DFT results

SnGeS3Se (space group Ima2), biaxial ε_∥ = -1.5%, (001) plane by r²SCAN → maximum first-shell Se–neighbour separation r_max 2.662 Å, out-of-plane strain ε_⊥ for the (001) orientation 0.747 %
BaTi2O5 (space group C2), biaxial ε_∥ = -3.6%, (100) plane by PET-OMat-S+D3(BJ) (machine-learned potential) → atomic volume 12 Å3/atom [experimental value: unstrained BaTi2O5 (C2): volume = 12.70 Å³/atom (293 K, diffraction)]
Nb2CuAl (space group Pmmm), (001) plane strained biaxially by +2%, remaining dimensions unchanged by PET-MAD-S 1.6 (machine-learned potential) → frequency of the lowest Γ-point optical mode (negative values denote imaginary frequencies) 40.08 1/cm
Ti2NbAl5 (space group Pmm2), (100) plane strained biaxially by -3%, remaining dimensions unchanged by GGA-PBE → calculated bandgap energy 0.0 eV
MgCdZn2S4 (space group Pm) by rSCAN → calculated E_g^dir 2.495 eV
AlTaO4 (space group I4_1md) by MACE-MPA-0 (machine-learned potential) → energy per atom referenced to the C2/m structure 35.64 meV atom⁻¹
CoNiCu2 (space group Pmm2), uniaxially strained by +1.5% along [001], zero transverse strain by GGA-PBEsol → calculated bandgap energy 0.0 eV
Li2MgMn3O8 (space group R-3m) by PBE+U → heat of formation -2.2 eV/atom